DFT results

trigonal Hf2TiO6 (No. 164) by rVV10 → lowest optical phonon at the zone centre (negative if imaginary) -235.3 cm⁻¹
ZrWGeSi3 (P4mm), on the lattice of TaWGeSi3 by GGA-PBEsol → resistivity at 300 K 22.0 μΩ cm
tetragonal KRb3Ag4Se4 (No. 107), [001]–[110] shear strain: +5.4% by r2SCANh → calculated smallest direct gap 1.498 eV, energy relative to the unstrained cell 2.515 meV/atom, shear stress 0.538 GPa
orthorhombic Zr2SeS (No. 74) by r²SCAN → density 6.271 g/cm³, mean distance to the nearest neighbour 2.671 Å, lattice constant a 5.129 Å, lattice constant b 5.133 Å, lattice constant c 11.81 Å, mean distance from S to its 6 nearest neighbours 2.755 Å
tetragonal NbRuCo2 (No. 123) by BEEF-vdW → formation energy -0.13 eV per atom
trigonal HfSSe (No. 164) by r2SCAN+rVV10 → formation energy -1.71 eV per atom
monoclinic Bi2Sb2SSeTe4 (No. 8) by r2SCAN+D3(BJ) → density 6.820 g/cm³, mean distance to the nearest neighbour 2.907 Å, lattice constant a 20.25 Å, lattice constant b 4.237 Å, lattice constant c 7.340 Å, β of the conventional cell 97.22 °
La2HfZrN2O4 (C2) by HSE → calculated band gap 3.44 eV
Ba3STe2 (P-3m1) by LDA → hole mass (harmonic mean over directions) 0.399 m_e, shear modulus (Hill average) 21.54 GPa, Young's modulus (Hill average) 54.61 GPa, elastic constant C11 65.82 GPa, elastic constant C12 21.61 GPa
tetragonal Pd2Ni4ZnCd5 (No. 139), at 6 GPa by GGA-PBEsol (remark: without LO-TO splitting) → highest zone-center phonon frequency 254 cm⁻¹
monoclinic RbKAuAs (No. 11), biaxial ε_∥ = -1.5%, (010) plane by r²SCAN → lowest optical phonon at the zone centre (negative if imaginary) 40.70 cm⁻¹
trigonal TiMoCN (No. 164) by GGA-PBEsol → formation energy -0.80 eV per atom
orthorhombic TlCl (No. 63) by LDA → volume 27.5 Å³ per atom [experiment: TlCl (Pm-3m): volume 29.68 Å³/atom (diffraction)]
Ga7AlN5As3 (P3m1), -3% biaxial strain in the (0001) plane by r²SCAN (remark: without LO-TO splitting) → highest zone-center phonon frequency 636 cm⁻¹
B11 TiAu (No. 129) by GGA-PBEsol → formation energy -0.48 eV per atom
CdPtH6 (R-3) by mBEEF → hole mass (harmonic mean over directions) 0.442 m_e
cubic TiPd7 (No. 225) by GFN1-xTB (tight binding) → shear modulus (Hill average) 39.43 GPa, Young's modulus (Hill average) 108.6 GPa, elastic constant C11 177.5 GPa, elastic constant C12 132.1 GPa, elastic constant C44 57.00 GPa, Poisson's ratio (Hill average) 0.377
BeZn2STe2 (P63mc), +1.5% biaxial strain in the (11-20) plane by HSE → lowest optical phonon at the zone centre (negative if imaginary) 30.94 cm⁻¹
rhombohedral Ag4CaP2 (No. 166) by HSE12s+SOC → volume 19.1 Å³ per atom
InAl3P2As2 (R3m), at 4 GPa by r²SCAN → calculated smallest direct gap 2.394 eV
trigonal PbCr2O6 (No. 162) by GGA-PBEsol → formation energy -1.66 eV per atom
orthorhombic Zr3MoIr2 (No. 65) by PET-MAD-S 1.6 (machine-learned potential) (remark: without LO-TO splitting) → highest zone-center phonon frequency 211 cm⁻¹
tetragonal RbKHgSe (No. 119) by GGA-PBEsol → volume 32.0 Å³ per atom
tetragonal BaZnGa2Al (No. 119) by r²SCAN → lattice constant a 4.448 Å, lattice constant c 11.17 Å, density 5.547 g/cm³, mean distance to the nearest neighbour 2.809 Å